crystal  space group  case  functional  remark  highest optical phonon frequency at Γ [1/cm]  experiment
ZrTa2  No. 139  -  DFT-PBEsol  without LO-TO splitting  175  -
zinc blende SiC  -  [001] axis strained uniaxially by +1.2%  DFT-PBEsol  without LO-TO splitting  783  unstrained SiC (3C (zinc blende), F-43m): highest zone-centre phonon 797.5 cm⁻¹ (292 K, FTIR reflectance)
Ni2SSe  P-6m2  -  MACE-MPA-0 (machine-learned potential)  without LO-TO splitting  214  -
Bi2RuFeO6  C2/m  -  PET-OMat-S (machine-learned potential)  without LO-TO splitting  633  -
TlHg3O2  No. 51  -  MACE-MPA-0 (machine-learned potential)  doubtful: it relaxed to a cell whose proportions differ from the given one's by over 8%; without LO-TO splitting  509  -
NiO  No. 131  +2% strain along the [100] axis, no transverse cell relaxation  DFT (LDA)  without LO-TO splitting  681  unstrained NiO (R-3m): highest zone-centre phonon 398.6 cm⁻¹ (295 K, infrared reflectivity)
ScGaAl2N4  No. 6  +3% equibiaxial strain in (010)  DFT (r2SCAN)  without LO-TO splitting  706  -
ordered InP0.5As0.5  No. 156  -  DFT-PBE  without LO-TO splitting  307  -
wurtzite AlSb  -  -3% equibiaxial strain in (0001)  DFT-PBEsol  without LO-TO splitting  332  unstrained AlSb (F-43m): highest zone-centre phonon 319 cm⁻¹ (infrared reststrahlen reflectivity)
ordered Zn0.25Cd0.75Te  No. 215  [110] axis strained uniaxially by -1.2%  bond-order (force field)  without LO-TO splitting  222  -
ordered CoGa0.5Al0.5  No. 123  +1.6% equibiaxial strain in (100)  PET-MAD-S 1.6 (machine-learned potential)  without LO-TO splitting  370  -
YNbSi2  No. 26  -  PET-OMAD-S (machine-learned potential)  without LO-TO splitting  397  -
Fe2CoPd  No. 160  -  EAM (force field)  without LO-TO splitting  271  -
C3Si  No. 156  -  DFT-PBEsol  without LO-TO splitting  1107  -
Ba2Ca3As2O2  No. 139  -  PET-OMat-S (machine-learned potential)  without LO-TO splitting  350  -
GeAl2Te4  R-3m  -  DFT (LDA)  without LO-TO splitting  286  -